Simulation summary

We ran rMS-RPBEl on MgAgSn₂ in P4/mmm, no. 123 and found that its cell volume per atom is 23 Å³/atom.
When fergusonite LaNbO4 in C2/c (+2% biaxial strain in the (010) plane) is calculated with PBEsol, the cell volume per atom is 14 Å³/atom. Experimentally, unstrained LaNbO4 (C2/c) has a volume of 13.95 Å³/atom (diffraction).
We ran HSE06 on Li₂ZnCdIn₂Se₆ in P1, no. 1 and found that its cell volume per atom is 26 Å³/atom.
When KNaHgTe₂ in I4̄m2, no. 119 is calculated with r²SCAN, the cell volume per atom is 34 Å³/atom.
We ran PBEsol on C15 NbCr2 in Fd-3m and found that its cell volume per atom is 14 Å³/atom. Experiment gives NbCr2 (Fd-3m) a volume of 14.13 Å³/atom (diffraction).
When Nb₃Mo₅ in Cmmm, no. 65 is calculated with HSE06, the cell volume per atom is 16 Å³/atom.
We ran PET-MAD-S 1.6 (machine-learned potential) on ScRhAgAu in Pmmm and found that its cell volume per atom is 17 Å³/atom.
We ran r²SCAN on CsSnO₆I in P312, no. 149 and found that its cell volume per atom is 18 Å³/atom.